DFT results

| Compound | Symmetry | Case | Theory | ΔE_f [eV atom⁻¹] | lab value |
|---|---|---|---|---|---|
| Na3PtSb | P213 | - | r²SCAN | -0.37 | - |
| tetragonal CeAuSb2 | P4/nmm, tetragonal | - | r²SCAN | -0.81 | - |
| tetragonal CaSiN2 (calcium silicon nitride) | I-42d, tetragonal | - | GGA-PBE | -1.20 | - |
| cubic ScNbCo4 | F-43m, cubic | - | DFT-LDA | -0.32 | - |
| hexagonal CaBeSiO4 | P6_3, hexagonal | - | r²SCAN | -3.18 | - |
| tetragonal Tl2MnSe4 | I-42d, tetragonal | - | r²SCAN | -0.42 | - |
| cubic SrSnF6 | Fm-3m, cubic | - | PBE0 | -3.23 | - |
| orthorhombic CdMnTe2 | Pmc2_1, orthorhombic | - | r²SCAN+rVV10 | -0.53 | - |
| FeOCl | Imma | - | r²SCAN+rVV10 | -1.37 | FeOCl (Pmmn): formation enthalpy = -414.2 kJ/mol, or -1.431 eV/atom (powder, 298 K, calorimetry) |
| monoclinic Ra2FeO4 | C2/m, monoclinic | - | r²SCAN | -2.31 | - |
| monoclinic NaSnO(AsO4) | C2/c, monoclinic | - | GGA-PBE | -1.55 | - |
| VO(OH)2 | Imm2 | - | r²SCAN+U+rVV10 | -1.78 | - |
| tetragonal NiBe3 | I4/mmm, tetragonal | nonmagnetic calculation | r²SCAN | -0.29 | - |
| orthorhombic LiTaCo2H6 | Pmmm, orthorhombic | nonmagnetic calculation | r²SCAN | -0.07 | - |
| monoclinic Cd2Cr2O5 | C2/m, monoclinic | - | r²SCAN+U | -1.85 | - |
| monoclinic CuRhO(AsO4) | C2/c, monoclinic | - | r²SCAN | -1.01 | - |